Computed values

formula & space group & system & theory & remark & volume [Å³/atom] & lab value \\
\hline
C$_4$H$_4$TlI$_3$N$_2$ & P-1 & uniaxially strained by -0.75% along [010] & rVV10 & - & 20.1 & - \\
Na2BePbP2 & P3m1 & - & HSE & - & 21.9 & - \\
C$_{16}$H$_{10}$HgN$_4$O$_2$ & P-1 & under an applied pressure of 3 GPa & r2SCAN+D3(BJ) & - & 9.0 & C16H10HgN4O2 (P-1) at ambient pressure: volume = 10.44 Å³/atom (85 K, diffraction) \\
Mn$_3$Pt$_7$ & C2/m & uniaxially strained by -1% along [010] & GGA-PBEsol & - & 14.4 & - \\
BaSrCo$_4$P$_8$ & P4/mmm & under an applied pressure of 3 GPa & SOGGA & - & 15.9 & - \\
NpH3 & P-3m1 & +2.4% biaxial strain in the (0001) plane & r²SCAN & - & 10.4 & - \\
Cd$_2$Hg$_6$S$_5$Se$_3$ & P3m1 & - & PET-OMat-S+D3(BJ) (machine-learned potential) & - & 27.1 & - \\
ZrNb$_4$Co & P4/mmm & - & GGA-PBEsol & - & 16.8 & - \\
CaCdV$_2$O$_7$ & C2 & - & r²SCAN & - & 14.4 & - \\
Ge$_3$Si$_4$C$_3$ & Cm & +1.5% biaxial strain parallel to (100) & PET-OMAD-S (machine-learned potential) & - & 14.4 & - \\
PbSiGe$_2$ & Pmm2 & - & HSE & - & 26.1 & - \\
SbAsSe & P4/nmm & - & mBEEF & - & 22.6 & - \\
Pd12Ag3Sn & P4/mmm & - & GGA-PBEsol & - & 15.2 & - \\
α-arsenic & - & +1.2% biaxial strain parallel to (0001) & rev-vdW-DF2 & - & 22.1 & unstrained As (R-3m): volume = 21.30 Å³/atom (4 K, diffraction) \\
Pt2Ge3Si & Aem2 & - & r²SCAN & - & 17.0 & - \\
Mg$_4$La$_4$Li$_3$CdIn$_4$ & P-43m & - & r²SCAN & - & 25.6 & - \\
BaCd$_4$GeSi$_2$ & P4/mmm & - & r²SCAN & - & 23.6 & - \\
S & R-3 & at 1.5 GPa & r2SCAN+rVV10 & - & 21.2 & S (R-3) at ambient pressure: volume = 24.10 Å³/atom (diffraction) \\
MgSc$_2$Se$_2$S$_2$ & C2 & - & GGA-PBEsol & - & 26.8 & - \\
Rb$_2$AgHoF$_6$ & I4/m & - & SevenNet-0 (machine-learned potential) & - & 19.4 & - \\
BiInCs₂I₆ & Fm3̄m, cubic & +1.5% biaxial strain parallel to (111) & r²SCAN & - & 50.4 & - \\
LuPb & I41/amd & - & r²SCAN & - & 26.6 & - \\
ordered Ag$_4$Al$_{1.5}$Ga$_{1.5}$ & Pm & Pm-type order, 58% pairs of dissimilar atoms & r²SCAN & - & 16.8 & - \\
BaGa$_2$Al$_2$O$_7$ & R32 & - & N12 & - & 17.9 & - \\
MnTiMoCo & P4mm & - & PET-OMat-S (machine-learned potential) & - & 13.5 & - \\
Y$_4$AsSb$_2$Se & Imma & Imma-type order, 62% pairs of dissimilar atoms & GGA-PBEsol & - & 26.1 & - \\
Cs$_2$AuIrCl$_6$ & Fm-3m & - & r²SCAN & - & 26.5 & - \\
tetragonal CHN & I4mm & under an applied pressure of 1 GPa & rVV10 & - & 11.4 & - \\
Fe$_2$AlB$_2$ MAB phase & - & uniaxially strained by +3.6% along [100] & MS-PBEl & - & 9.3 & unstrained Fe2AlB2 (Cmmm): volume = 9.28 Å³/atom (diffraction) \\
InGeP & P6$_3$mc & - & r²SCAN & doubtful & 22.2 & - \\
YCoZn$_4$ & F-43m & under an applied pressure of 2.5 GPa & r²SCAN & - & 14.9 & - \\
Co$_2$Pt & Cm & - & EAM (force field) & - & 12.1 & - \\